First-principles data

At the DFT (PBE) level, cubic Li$_3$Sb (lithium antimonide) in Pm$\bar{3}$m, no. 221 shows a calculated band gap of 0.0 eV. Measurements on Li3Sb (α, Na3As type, P63/mmc) find a band gap of 1.0 eV (thermal gap, approximate).

According to PW91, CaNbAsO6 in P312 has a calculated band gap of 2.3 eV.

According to DFT (r2SCAN), CuInGeSe4 in I-4 has a calculated band gap of 1.0 eV. Experiment gives CuInGeSe4 (tetragonal) a band gap of 1.3 eV.

At the DFT (PBEsol) level, orthorhombic In$_4$B$_4$As$_3$Sb$_5$ in Pmm2, no. 25 (uniaxial [100] strain of -0.75%) shows a calculated band gap of 0.0 eV.

According to DFT (LDA), monoclinic SnPtSe$_4$ in P2/c, no. 13 (uniaxial [010] strain of -0.8%) (remark: doubtful: the gap is so narrow that the bands may be crossed or inverted) has a calculated band gap of 0.0 eV.

At the rSCAN level, orthorhombic BaSrZrTiO$_6$ in Pmm2, no. 25 shows a calculated band gap of 2.8 eV.

According to DFT (r2SCAN), trigonal InGaN$_2$ in P3m1, no. 156 ((11$\bar{2}$0) biaxial strain, ε = -3%) has a calculated band gap of 0.7 eV. Experimentally, In0.5Ga0.5N (alloy, wurtzite, P63mc) has a band gap of 1.75 eV (film, 295 K, optical absorption).

At the DFT (PBEsol) level, rhombohedral Y$_2$NiAlO$_6$ in R$\bar{3}$, no. 148 ((0001) biaxial strain, ε = +1%) shows a calculated band gap of 0.0 eV.

According to HSE06@PBE, theta-alumina has a calculated band gap of 6.5 eV. Experiment gives Al2O3 (C2/m) a band gap of 7.4 eV (θ).

At the HSE06@PBE level, BN in Fmm2 (-3% uniaxial strain along [001]) shows a calculated band gap of 4.8 eV. When unstrained BN (h-BN, P63/mmc) is measured, the band gap is 6.1 eV.

According to DFT (r2SCAN), rhombohedral PdHfO$_3$ in R$\bar{3}$, no. 148 (under uniaxial strain of +3% in the [0001] direction, other dimensions fixed) has a calculated band gap of 0.0 eV.

At the WC level, tetragonal Ru$_4$Pt$_2$NiAl$_7$ in P4mm, no. 99 (under uniaxial strain of -2.4% in the [110] direction, other dimensions fixed) shows a calculated band gap of 0.0 eV.

According to B3LYP, orthorhombic Na$_2$NiO$_2$ in Immm, no. 71 (under uniaxial strain of +3% in the [100] direction, other dimensions fixed) has a calculated band gap of 3.6 eV.

According to HSE06@PBE, Cd2HgF6 in P-3m1 (-3% biaxial strain in the (0001) plane) has a calculated band gap of 3.8 eV.

According to rev-vdW-DF2, CdZnO2 in P4/mmm has a calculated band gap of 0.0 eV.

At the PBE0@PBE level, HfZrSi2O8 in I-4m2 (+3% biaxial strain in the (001) plane) shows a calculated band gap of 7.6 eV.

At the DFT (PBEsol) level, CuZr in Pm-3m (-0.5% uniaxial strain along [110]) shows a calculated band gap of 0.0 eV.

According to HSEsol, trigonal Hf$_3$S$_4$Se$_2$ in P$\bar{3}$m1, no. 164 has a calculated band gap of 1.3 eV.

At the HSE03 level, orthorhombic GaB$_3$N$_2$P$_2$ in Pmm2, no. 25 shows a calculated band gap of 1.0 eV.

At the PBE0@PBE level, cubic LuBiAl$_2$O$_6$ in Fm$\bar{3}$m, no. 225 (at a pressure of 3 GPa) shows a calculated band gap of 4.7 eV.

At the PBE+D3(BJ) level, Na2ZnSiSe4 in P-3m1 shows a calculated band gap of 0.0 eV.

According to RPBE+SOC, hexagonal Ga$_3$N$_2$P in P6$_3$mc, no. 186 has a calculated band gap of 0.0 eV.

According to WC, paraelectric lithium niobate has a calculated band gap of 2.5 eV. Measurements on LiNbO3 (ferroelectric, R3c) find an optical gap of 3.78 eV (direct, optical absorption).

According to DFT (PBE), a sheet of Ti2VS4Se2 (on the lattice of Hf2VS4Se2) has a calculated band gap of 0.0 eV.